Computed values

crystal & space group & case & method & remark & result & lab value \\
\hline
RbS2Y & R-3m, #166 & (11-20) in-plane biaxial strain of -2% & DFT-PBE & without LO-TO splitting & top zone-centre optical mode 270 cm⁻¹ & - \\
GeNi4Si3 & R3, #146 & uniaxial ε_[1-100] = +2.4%, ε_⊥ = 0 & DFT (LDA) & - & average DOS within approximately ±0.2 eV of the Fermi level 0.344 states/eV per atom; ΔE vs. the undeformed cell 5.362 meV per atom; stress along the uniaxial loading direction (positive for tension) 6.156 GPa & - \\
Ag3Ga3TaY & P-4m2, #115 & (110) in-plane biaxial strain of +1.5% & DFT (r2SCAN) & - & volume 18.7 A^3/atom & - \\
demicheleite-(I) (BiSI) & Pnma & - & PBEsol+D3 & - & volume 28.8 A^3/atom & volume = 29.62 Å³/atom (diffraction) \\
Pt5SSe5Te4 & P3m1, #156 & (0001) in-plane biaxial strain of -3% & PBE+D3(BJ) & - & (0001) out-of-plane strain 4.818 % & - \\
wurtzite AsGa & - & - & GFN1-xTB (tight binding) & - & compression modulus 54 GPa & AsGa (cubic, F-43m): bulk modulus = 75 GPa \\
CaF2-type NiSi2 & - & (001) in-plane biaxial strain of +1.5% & GFN1-xTB (tight binding) & - & volume 15.0 A^3/atom & unstrained NiSi2 (Fm-3m): volume = 13.17 Å³/atom (diffraction) \\
β-NbRu & - & - & rSCAN & - & average DOS within approximately ±0.2 eV of the Fermi level 1.574 states/eV per atom; mean carrier speed at the Fermi energy 3.401 10⁵ m/s & - \\
C5Si4Ta & R3m, #160 & - & SCAN & doubtful: it includes the strain energy of another functional's geometry & formation energy from the elements -0.15 eV per atom & - \\
Bi5AsSe3Te3 & P3m1 & - & rVV10 & - & computed energy band gap 0.00 eV & - \\
Al4CdO8Zn & F-43m, #216 & - & DFT (r2SCAN) & doubtful & hole conductivity effective mass (directional harmonic mean) 0.950 m₀ & - \\
KLiNb2O6 & C2, #5 & (001) in-plane biaxial strain of +1.6% & rSCAN & doubtful & electron effective mass 3.74 m₀ & - \\